DFT results

Q: What does HSE06@PBE give for β-GaSe [P63/mmc]?
A: The calculated band gap is 1.60 eV.
Measurements on GaSe (P63/mmc) find a band gap of 2.0 eV.

Task: estimate the DFT (PBE) result for InGaSnO5 [#10] (-4.5% biaxial strain in the (001) plane).
Answer: volume 12.8 Å³/atom

Q: What does MACE-MPA-0 (machine-learned potential) give for MgSb2O6 [#113]?
A: The lowest optical phonon at the zone centre (negative if imaginary) is 104.7 cm⁻¹.

Task: estimate the PBE+D3(BJ) result for MoReS3Se [#156] (-1.5% biaxial strain in the (0001) plane).
Answer: volume 17.2 Å³/atom

Task: estimate the DFT (PBE) result for Sc2TaNbN4 [P3m1] (P3m1 order with 20% unlike pairs).
Answer: density 7.898 g/cm³ and mean distance to the nearest neighbour 2.198 Å

Q: What does PET-OMat-S (machine-learned potential) give for sederholmite (NiSe) (-2% biaxial strain in the (0001) plane)?
A: The energy relative to the unstrained cell is 6.146 meV/atom and the mean in-plane stress, positive in tension is -3.205 GPa.

Task: estimate the DFT (PBE) result for SnGeSi2O8 [P1] (+1.6% uniaxial strain along [001]).
Answer: longest distance from Sn to its first shell of neighbours 1.964 Å and mean transverse strain -0.374 %

Q: What does SCAN give for ordered Sn0.5Si0.5O2 [#31]?
A: The mean electron mass is 0.32 m_e.

Task: estimate the PET-MAD-S 1.6 (machine-learned potential) result for CuBeAs [#194] (remark: without LO-TO splitting).
Answer: top optical phonon 585 cm-1

Q: What does DFT (PBEsol) give for Zn2GeSiN4 [#7] (+0.75% biaxial strain in the (001) plane)?
A: The volume is 10.9 Å³/atom.

Task: estimate the GFN1-xTB (tight binding) result for Ni3Si [#221] (-1% biaxial strain in the (001) plane).
Answer: energy relative to the unstrained cell 0.189 meV/atom and mean in-plane stress, positive in tension -0.772 GPa

Task: estimate the DFT (PBEsol) result for 3C-SiC [#216] (-2.4% uniaxial strain along [001]).
Answer: density 3.251 g/cm³, mean distance to the nearest neighbour 1.881 Å, shortest distance from Si to its first shell of neighbours 1.881 Å, longest distance from Si to its first shell of neighbours 1.881 Å and mean transverse strain 0.662 %
As measured, unstrained SiC (β, F-43m) has a density of 3.17 g/cm³ (whiskers).